First-principles data

compound & symmetry & case & theory & remark & result & experiment \\
\hline
monoclinic SrWO$_{4}$ (strontium tungstate) & No. 15 & Au substituting for W (AuW), 1/4 substitution & evGW0@r2SCAN & doubtful & calculated largest gap near E$_{F}$ 1.903 eV & - \\
monoclinic Mg$_{3}$Cd$_{2}$Zn$_{2}$O$_{7}$ & No. 8 & neutral Cd antisite on the Zn site (CdZn) (site 2 of 2), supercell of 42 atoms & HSE06 & - & calculated largest gap near E$_{F}$ 2.287 eV; calculated E$_{gap}$ (HOMO-LUMO) 2.287 eV & - \\
rhombohedral LaAlO3 & R-3c & C substituting for Al, 1 in 8 & HSE06 & doubtful & calculated largest gap near E$_{F}$ 2.345 eV & undoped LaAlO3 (R-3c): band gap 5.6 eV (single crystal, optical measurement) \\
vacancy-ordered double perovskite cesium tellurium bromide & - & I substituting for Br (IBr), 1/24 substitution & r2SCAN & - & calculated largest gap near E$_{F}$ 2.087 eV; calculated E$_{gap}$ (HOMO-LUMO) 2.087 eV & undoped Cs2TeBr6 (Fm-3m): optical gap 2.2 eV (optical) \\